Computed values

ilmenite-type silver bismuthate | GGA-PBEsol | atomic volume: 14.4 Å³/atom; vs expt.: volume 14.81 Å³/atom (diffraction)
willemite-II silicon nitride (I-43d, no. 220) | GGA-PBEsol | atomic volume: 9.6 Å³/atom; vs expt.: Si3N4 (P63/m): volume 10.40 Å³/atom (295 K, diffraction)
BAlN2 (P3m1) | PBE+rVV10L | atomic volume: 8.3 Å³/atom
ordered Hg<sub>0.5</sub>Zn<sub>0.5</sub>S (P6<sub>3</sub>mc, no. 186), +1.5% uniaxial deformation along [1-100] | PET-OMAD-S+D3(BJ) (machine-learned potential) | atomic volume: 21.5 Å³/atom
PdNi3 (R-3m) | EAM (force field) | atomic volume: 12.1 Å³/atom
ordered Cd<sub>0.5</sub>Zn<sub>0.5</sub>Se (P3m1, no. 156) | rev-vdW-DF2 | atomic volume: 26.5 Å³/atom
CdI2-type nickel dioxide, +1% (0001) biaxial strain | PET-MAD-S 1.6+D3(BJ) (machine-learned potential) | atomic volume: 10.1 Å³/atom
Ga<sub>4</sub>PN<sub>3</sub> (P-43m, no. 215) | r2SCAN+SOC | atomic volume: 13.4 Å³/atom
NaBiHf<sub>2</sub>O<sub>6</sub> (R3, no. 146), at 4 GPa | MACE-MPA-0 (machine-learned potential) | atomic volume: 13.3 Å³/atom
InGaN2 (P3m1), +1.5% biaxial strain in the (0001) plane | GGA-PBEsol | atomic volume: 13.7 Å³/atom
ordered Ba<sub>0.5</sub>Sr<sub>0.5</sub>O (P4/mmm, no. 123), at 3 GPa | GGA-PBE | atomic volume: 19.6 Å³/atom
ordered GeS<sub>0.125</sub>Se<sub>0.375</sub>Te<sub>0.5</sub> (C2/m, no. 12) | GGA-PBEsol | atomic volume: 23.2 Å³/atom
Ru<sub>4</sub>Ge<sub>3</sub>Pb (R3, no. 146) | PET-OMat-S (machine-learned potential) | atomic volume: 15.9 Å³/atom
SnSi3O8 (C2/m), -0.5% biaxial strain in the (100) plane | SevenNet-0 (machine-learned potential) | atomic volume: 9.0 Å³/atom
WSiC<sub>2</sub> (P3m1, no. 156), at 4 GPa | PET-OMat-S (machine-learned potential) | atomic volume: 11.5 Å³/atom
CoAg<sub>2</sub>Cu<sub>2</sub> (R3m, no. 160) | r²SCAN | atomic volume: 13.9 Å³/atom